Computed values

## Zr4GeBi7 (Pm)
PET-MAD-S 1.6 (machine-learned potential) results
Voigt–Reuss–Hill shear modulus: 40.40 GPa
VRH-averaged elastic modulus E: 102.9 GPa
VRH Poisson's ratio: 0.274
polycrystalline longitudinal elastic wave velocity vl: 3.567 km s⁻¹
polycrystalline transverse sound velocity: 1.991 km s⁻¹
Debye temperature derived from elastic moduli: 223.3 K

## ordered GeS0.25Se0.75 (Pm)
rVV10 results
min. optical phonon freq. at Γ (imag. as negative): 27.53 cm⁻¹

## PtNi3SiGe3 (Pm)
MACE-MPA-0 (machine-learned potential) results
bulk modulus: 139 GPa

## ordered CdSe0.5Te0.5 (R3m)
DFT-PBE results
volume: 33 Å^3/atom

## cotunnite hafnium oxide (Pnma), biaxial ε∥ = -0.75%, (100) plane
DFT-PBE results
volume: 10 Å^3/atom
experiment: unstrained HfO2 (P21/c): volume = 11.53 Å³/atom (diffraction)

## tin nitride (I-43d)
DFT-PBEsol results
remark: doubtful
direction-averaged hole mass mh (harmonic mean): 0.888 m_e

## AlGaInN3 (P3m1)
DFT-r2SCAN results
volume: 12 Å^3/atom

## ordered Hf0.5Ti0.5O2 (P-421m)
DFT-PBE results
length of lattice vector a: 4.755 Å
c-axis lattice parameter: 6.201 Å
theoretical density: 6.877 g/cm³
mean nearest-neighbor separation: 1.986 Å
shortest Ti–neighbor distance in the first coordination shell: 1.950 Å
largest Ti–ligand distance in the first coordination shell: 2.033 Å
experiment: Hf0.5Ti0.5O2 (Pbcn): density = 7.21 g/cm³

## PtCoSi4 (R-3m)
PET-OMat-S (machine-learned potential) results
volume: 14 Å^3/atom

## GeReSe4 (P3m1), pressure: 1.5 GPa
rev-vdW-DF2 results
volume: 21 Å^3/atom

## cubic strontium titanate
DFT-r2SCAN results
calculated minimum direct band gap: 2.571 eV
experiment: smallest direct gap = 3.75 eV (cubic perovskite)

## zirconium nitride (P-6m2)
DFT-PBEsol results
volume: 12 Å^3/atom
experiment: ZrN (Fm-3m): volume = 11.99 Å³/atom (diffraction)